titanium selenide Ti2Se in P63/mmc by HISS -> volume 17.0 Å3/atom [lab value: Ti2Se (Pnnm): volume 16.46 Å³/atom (diffraction)]
2H-VTe2 in P63/mmc by vdW-DF2 -> volume 29.9 Å3/atom [lab value: VTe2 (C2/m): volume 24.47 Å³/atom (diffraction)]
Ca3Sc4O9 in R-3 by GW (G0W0@HSE06) -> theoretical direct band gap 5.777 eV
CaNbSbO6 in Cm by GGA-PBEsol -> bulk modulus K 92 GPa
strontium lead chloride SrPbCl4 in P4/mmm, same cell size and shape as BaPbCl4 by DFT-LDA -> min. optical phonon freq. at Γ (imag. as negative) 38.63 cm-1, orientationally averaged electronic relative permittivity εr,∞ 3.864, zero-frequency electronic refractive index (directional average) 1.966, birefringence Δn (ne − no) -0.034
Zr2VW intermetallic in R-3m by HISS (remark: doubtful) -> volume 19.4 Å3/atom
Sc3SiC in Pm-3m by r²SCAN (remark: without LO-TO splitting) -> maximum zone-center phonon frequency (no LO-TO splitting) 559 cm-1
Pd4Zn2CdSn intermetallic in P4/mmm by GAM -> D(E) averaged from about 0.2 eV below to about 0.2 eV above EF 0.399 states/eV per atom
In7PAs6 in R3m, pressurized to 8 GPa by GGA-PBEsol -> min. optical phonon freq. at Γ (imag. as negative) 22.10 cm-1
InB5P6 in R3 by DFT-LDA -> average electron effective mass 0.33 m0
KGeAs in P63mc, same cell size and shape as KGeP by GGA-PBEsol -> theoretical E_gap 0.74 eV
lead zinc selenide PbZnSe2 in Pmn21 by TASK -> average electron effective mass 0.53 m0
TiMo2Ga in P4/mmm by r2SCAN+SOC (remark: doubtful) -> average Fermi velocity 5.390 10⁵ m/s
Sr2CuZn in R3m by HSE06+D3(BJ) (remark: without LO-TO splitting) -> maximum zone-center phonon frequency (no LO-TO splitting) 172 cm-1
IrPTe in P213 by r²SCAN (remark: without LO-TO splitting) -> maximum zone-center phonon frequency (no LO-TO splitting) 384 cm-1
KVBr4Cl2 in I-4m2 by GGA-PBEsol (remark: doubtful: the cell and its end members may not have kept one structure) -> ΔH_mix relative to KVCl6 (F-43m) and KVBr6 (F-43m) -5.694 meV/atom
Cs5H3F2 in C2/m, +2.4% equibiaxial strain in (001) by GGA-PBEsol -> static dielectric constant κ 11.5
PdCuIn2 intermetallic in P-3m1 by r²SCAN -> unit cell dimension a 4.165 Å, lattice parameter c 5.196 Å, density 8.501 g/cm3, average nearest-neighbour interatomic distance 2.657 Å, mean interatomic distance between copper and its 8 nearest neighbouring atoms 2.686 Å
potassium beryllium phosphide KBeP in P-6m2 by HSEsol (remark: doubtful) -> direction-averaged hole mass mh (harmonic mean) 0.432 m0
TiHf2V in F-43m by AM05 -> D(E) averaged from about 0.2 eV below to about 0.2 eV above EF 1.806 states/eV per atom, average Fermi velocity 2.953 10⁵ m/s, spin polarisation in the vicinity of the Fermi level -11.63 %, maximum spin magnetic moment on a single atom 1.021 μ_B
SrLaS2F in P4/nmm by PET-MAD-S 1.6 (machine-learned potential) (remark: doubtful: the cell is unstable against strain in DFT) -> bulk modulus K 56 GPa
SrPtZnAl2 in I4mm by optB88-vdW -> D(E) averaged from about 0.2 eV below to about 0.2 eV above EF 0.535 states/eV per atom
BaIr2Ru intermetallic in R3m by HISS -> volume 23.8 Å3/atom
Sr2GeO4 in P21/m by WC -> volume 15.4 Å3/atom